r²SCAN+rVV10 predicts that beta-Sr₂GeN₂ has a modulus of rigidity of 40 GPa and a Young's modulus E of 100 GPa.

r²SCAN+rVV10 gives Bi₃PS₂ (C2/c, no. 15) a modulus of rigidity of 13 GPa and a Young's modulus E of 37 GPa.

r2SCAN gives SrSnP (P4/nmm, no. 129) a modulus of rigidity of 26 GPa and a Young's modulus E of 65 GPa.

PBEsol gives RuBe₄ (Cmcm, no. 63) a modulus of rigidity of 121 GPa and a Young's modulus E of 294 GPa.

r2SCAN gives NbO₂F (Cc, no. 9) a modulus of rigidity of 43 GPa and a Young's modulus E of 79 GPa.

r2SCAN gives Sr₄GaON₃ (Pbca, no. 61) a modulus of rigidity of 40 GPa and a Young's modulus E of 101 GPa.

r2SCAN gives Na2GeO3 (Cmc21) a modulus of rigidity of 30 GPa and a Young's modulus E of 78 GPa.

In experiments on C (diamond, Fd-3m), the shear modulus is 520 GPa and the Young's modulus is 1000 GPa. r²SCAN+rVV10 gives C (Immm) a modulus of rigidity of 36 GPa and a Young's modulus E of 86 GPa.

r²SCAN+rVV10 predicts that NaLa(SO₄)₂ (P1̄, no. 2) has a modulus of rigidity of 34 GPa and a Young's modulus E of 88 GPa.

r2SCAN predicts that Tb₂(CN₂)NBr (Cmmm, no. 65) has a modulus of rigidity of 35 GPa and a Young's modulus E of 94 GPa.

Experimentally, Nb2AlC (P63/mmc) has a shear modulus of 117 GPa (polycrystal, ultrasonic speeds of sound) and a Young's modulus of 286 GPa. r2SCAN gives Nb₂AlC MAX phase (P6₃/mmc, no. 194) a modulus of rigidity of 120 GPa and a Young's modulus E of 296 GPa.

r2SCAN gives Sc2In3 (P4/m) a modulus of rigidity of 42 GPa and a Young's modulus E of 104 GPa.